DFT results

Q: What does GFN1-xTB (tight binding) give for Pt₈SeS₇ in P1, triclinic (under uniaxial strain of +0.8% in the [010] direction)?
A: The mean atomic volume is 18.0 Å³ per atom.

Q: What does GGA-PBEsol give for CrPt₃ intermetallic in I4/mmm, tetragonal (parallel spins)?
A: The calculated E_gap is 0.00 eV.

Q: What does r2SCAN+D3(BJ) give for VClBr₃ in Pmn2₁, orthorhombic (under 1.5 GPa)?
A: The spin polarisation of the electronic states near the Fermi level is 100 %.

Q: What does GGA-PBEsol give for Ga₇N₂P₅ in I4̄m2, tetragonal (uniaxial strain ∥ [001]: +2.25%, transverse dimensions constant)?
A: The E(ε) − E(0) is 3.897 meV atom⁻¹ and the σ (uniaxial, tension positive) is 3.257 GPa.

Task: estimate the HSE06+D3(BJ) result for Zr₂TaS₅Te in Cm, monoclinic.
Answer: mean atomic volume 21.5 Å³ per atom

Task: estimate the PBEsol+SOC result for ZrPo in P6₃/mmc, hexagonal (under uniaxial strain of +0.5% in the [11̄00] direction) (remark: doubtful).
Answer: average Fermi velocity 3.419 10⁵ m/s

Task: estimate the B1WC result for Sr₂CrTaO₆ (strontium chromium tantalum oxide) in P4/mbm, tetragonal (FM state).
Answer: largest on-site spin moment 2.742 μB

Task: estimate the EAM (force field) result for W₇Co₆ intermetallic in R3̄m, rhombohedral.
Answer: mean atomic volume 14.2 Å³ per atom

Q: What does PET-OMAD-S (machine-learned potential) give for SrCu₄Sb₄ (strontium copper antimonide) in I4/m, tetragonal?
A: The stiffness matrix element C44 is 19.48 GPa, the Poisson's ratio ν_H in the Hill approximation is 0.348, the speed of sound (longitudinal, polycrystalline) is 3.406 km/s, the polycrystalline transverse sound velocity is 1.647 km/s and the Debye characteristic temperature from elastic data is 198.3 K.

Q: What does r²SCAN give for LiHg2AlSe4 in I-4?
A: The bulk modulus is 44 GPa.

Q: What does HSE06 give for SrCaSn₂O₆ (strontium calcium tin oxide) in P4/mmm, tetragonal?
A: The calculated E_gap is 3.28 eV.

Task: estimate the HSE06 result for MnAl6 in Cmcm (-1.5% uniaxial strain along [001]).
Answer: mean atomic volume 14.8 Å³ per atom

Q: What does vdW-DF-cx give for CrSe (chromium selenide) in P6₃/mmc, hexagonal?
A: The near-Fermi-level density of states (DOS, window half-width ≈ 0.2 eV) is 0.531 states/eV per atom, the spin polarisation of the electronic states near the Fermi level is 36.89 % and the largest on-site spin moment is 3.849 μB.
In the lab, it shows an ordered moment of 2.9 μB (powder, for Cr, in the basal plane, neutron diffraction).

Q: What does RPA@r2SCAN give for Ta₂AlSe₂ (tantalum aluminum selenide) in R3̄m, rhombohedral?
A: The E_f is -0.45 eV per atom.

Q: What does rSCAN give for Mg₂SSe in C2/c, monoclinic (remark: doubtful: it includes the strain energy of another functional's geometry)?
A: The energy relative to the ordered Pmmn structure is 0.283 meV atom⁻¹.

Task: estimate the r²SCAN result for Y₂TaNbO₈ (yttrium tantalum niobium oxide) in P2, monoclinic (lattice fixed to that of In₂TaNbO₈).
Answer: median photon energy hν for optical transitions 8.946 eV

Q: What does r²SCAN give for SbGaO₂Se in P4mm, tetragonal (+1.5% biaxial strain in (001), no Poisson relaxation)?
A: The threshold energy for strong absorption (10 per micrometer) is 2.443 eV, the reflectivity at 589 nm is 30.74 %, the index of refraction at 589 nm is 3.476, the extinction coefficient k at 589 nm is 0.199, the index of refraction at 193 nm is 1.815 and the extinction coefficient k at 193 nm is 1.876.

Q: What does PET-OMat-S (machine-learned potential) give for Co₂Sn₃Pb intermetallic in Fmm2, orthorhombic?
A: The mean atomic volume is 19.3 Å³ per atom.

Task: estimate the r²SCAN result for YSc₄N₅ (yttrium scandium nitride) in R3̄m, rhombohedral (under uniaxial strain of +2% in the [11̄00] direction).
Answer: E(ε) − E(0) 5.064 meV atom⁻¹ and σ (uniaxial, tension positive) 6.962 GPa

Q: What does MACE-MPA-0 (machine-learned potential) give for Mg₃WN₄ (magnesium tungsten nitride) in C2/m, monoclinic?
A: The mean atomic volume is 12.8 Å³ per atom.

Q: What does SCAN give for α-Ti in P6₃/mmc, hexagonal?
A: The near-Fermi-level density of states (DOS, window half-width ≈ 0.2 eV) is 0.957 states/eV per atom and the average Fermi velocity is 3.081 10⁵ m/s.

Task: estimate the rev-vdW-DF2 result for Sn3TiTe8 in C2/m.
Answer: Sn-site bond length averaged over the 6 nearest neighbours 3.025 Å

Task: estimate the WC result for PmPo in Fm-3m.
Answer: calculated E_gap 0.00 eV

Q: What does GGA-PBEsol give for RhNi₃Cu₄ intermetallic in I4/mmm, tetragonal?
A: The E_f is 0.08 eV per atom.